Simulation summary

W2Se3Te (P3m1) by PBE+D3(BJ) -> energy of formation -0.41 eV per atom
ordered Cd0.5Zn0.5Se (#8), -0.8% biaxial strain in the (001) plane by PBEsol -> mean electron mass 0.07 electron masses
Zr2HfN3 (Immm) by PET-OMat-S (machine-learned potential) -> volume 12.0 Å³ per atom
Ba2SnTiO6 (#123), -1% biaxial strain in the (110) plane by PBE -> mean electron mass 0.66 electron masses
ordered GaSe0.5S0.5 (#156) by HSE06@PBE -> computed smallest direct gap 2.021 eV
InAlN2 (Pmn21) by PBEsol (remark: without LO-TO splitting) -> top optical phonon 721 cm⁻¹
TiMoCN (#160) by revPBE -> computed band gap 0.00 eV
B1 TiC, -0.75% biaxial strain in the (001) plane by MEAM (force field) (remark: without LO-TO splitting) -> top optical phonon 700 cm⁻¹
FeSi-type OsSi by PET-OMat-S (machine-learned potential) -> volume 13.8 Å³ per atom [expt.: volume 13.22 Å³/atom (diffraction)]
MgSnO3 (R3c), at 5 GPa by PBEsol -> volume 10.9 Å³ per atom
orthorhombic CrB by r2SCAN (remark: without LO-TO splitting) -> top optical phonon 836 cm⁻¹
cubic perovskite CsCdCl3 by optB88-vdW -> mean electron mass 0.24 electron masses